Calculated properties

At the HSE06 level, Ca2P2O7 [C2/m] shows a computed E_g^dir of 7.421 eV.

According to PBEsol, CdSTe2Zn2 [I-4m2] (-1.5% uniaxial strain parallel to [001]) has a computed E_g^dir of 0.824 eV.

At the HSE06+D3(BJ) level, S2Zr [R-3m] (ε_biax = +3% in the (0001) plane, all other strains zero) shows a computed E_g^dir of 2.337 eV.

According to revTPSS, GeSi7 [I-42m] (+2% biaxial strain in the (001) plane) has a computed E_g^dir of 0.332 eV.

At the HSE06+D3(BJ) level, N2O2S2Se [C2/c] (P = 0.5 GPa) shows a computed E_g^dir of 2.480 eV.

At the PBE0 level, AsBGaN [P-6m2] (P = 1 GPa) shows a computed E_g^dir of 1.242 eV.

According to HSE06+D3, Br3Rh [C2/m] (P = 2 GPa) has a computed E_g^dir of 2.601 eV.

At the HSE06+D3 level, ordered MgBr0.5I1.5 [Pm] (-1.5% uniaxial strain parallel to [010]) shows a computed E_g^dir of 4.528 eV, an E(ε) − E(0) of 1.115 meV/atom and a uniaxial stress (tension positive) of -0.704 GPa.

At the r2SCAN+rVV10 level, MoSSe [Cm] (under biaxial strain of +0.75% in the (100) plane) shows a computed E_g^dir of 1.452 eV.

Experiment gives unstrained CdSe (P63mc) a band gap of 1.7 eV (300 K). According to HSE06, CdSe [P42/mnm] ([110]–[001] shear strain: +3.6%) has a computed E_g^dir of 1.592 eV, an E(ε) − E(0) of 1.545 meV/atom and a shearing stress (τ) of 0.452 GPa.

According to HSE06, B3N4Sc [P-4m2] has a computed E_g^dir of 2.348 eV.

According to PBEsol, Al3InS4Se2 [Cm] has a computed E_g^dir of 2.131 eV.

Measurements on InN (P63mc) find a band gap of 0.7 eV (300 K, direct). At the HSE06 level, InN shows a computed E_g^dir of 0.686 eV.

At the M06-2X level, GeLi2S3 [Cc] shows a computed E_g^dir of 6.322 eV.

According to HSE06+D3, CO2 [P42/mnm] has a computed E_g^dir of 8.740 eV.

At the HSE06 level, As2MgZn2 [P-3m1] (keeping the MgZn2P2 lattice) shows a computed E_g^dir of 1.859 eV.

According to HSE06, BeMg3S2Te2 [R3m] has a computed E_g^dir of 2.375 eV.

According to evGW0@r2SCAN, Ba2Li2S5Zr [C2/m] (under biaxial strain of -0.5% in the (001) plane) has a computed E_g^dir of 2.867 eV.

According to GLLB-SC, FKO2Se [P21/m] has a computed E_g^dir of 6.056 eV.

According to HSE06+D3(BJ), Ga2TeS [R3m] (at 4 GPa) has a computed E_g^dir of 1.168 eV.

At the r2SCANh level, Fr2Ga2OP2 [C2/m] shows a computed E_g^dir of 1.978 eV.

According to MN12-SX, RbAgH2Br4 [I222] has a computed E_g^dir of 3.842 eV.

At the GAM level, ordered ZnS0.25Te0.75 [R3m] shows a computed E_g^dir of 0.761 eV.

According to HSE06, AlB3N4 [P-4m2] (+3% uniaxial strain parallel to [110]) has a computed E_g^dir of 4.698 eV.

At the HSEsol level, ordered Si0.5Ge0.5 [P4322] (+2.4% uniaxial strain parallel to [001]) shows a computed E_g^dir of 0.922 eV.

In the lab, unstrained CdTe (F-43m) shows a band gap of 1.44 eV (298 K). According to r2SCAN, CdTe (+0.8% uniaxial strain parallel to [110]) has a computed E_g^dir of 1.136 eV.

At the rMS-RPBEl level, AgCd2InS2Se2 [Fmm2] shows a computed E_g^dir of 0.711 eV.

In the lab, unstrained Si3N4 (Fd-3m) shows a band gap of 5.05 eV. At the r2SCAN level, gamma-Si3N4 [Fd-3m] (+3% biaxial strain in the (111) plane, other dimensions held) shows a computed E_g^dir of 3.330 eV.

According to CAM-B3LYP, Br2HIn [P63/mmc] has a computed E_g^dir of 4.718 eV.

At the r2SCANh level, Al5N2P2As [Imm2] (on the lattice of Ga5N2P2As) shows a computed E_g^dir of 2.370 eV.

Experiment gives BCuS2 (I-42d) an optical gap of 3.61 eV (at an unstated temperature, by diffuse reflectance, on a powder). According to EV93, BCuS2 [I-42d] (-1% uniaxial strain parallel to [110]) has a computed E_g^dir of 1.996 eV.

At the HSE06+D3(BJ) level, ordered W0.5Mo0.5S1.5Se0.5 [P3m1] (+1.2% uniaxial strain parallel to [0001]) shows a computed E_g^dir of 1.461 eV.